Calculated properties

We ran LAK on Mo2CoPt (I4/mmm) and found that its volume per atom is 14.5 A^3/atom.
We ran r2SCAN meta-GGA on ScGaInAlN4 (P1) (SL with (m, n) = (2, 2)) and found that its volume per atom is 12.8 A^3/atom.
When ScCo2Ga2 (I4/mmm) is calculated with r2SCAN meta-GGA, the volume per atom is 14.8 A^3/atom.
As measured, BaBiO3 (C2/m) has a volume of 16.35 Å³/atom (diffraction). When monoclinic BaBiO3 (C2/m) is calculated with GGA-PBEsol, the volume per atom is 16.4 A^3/atom.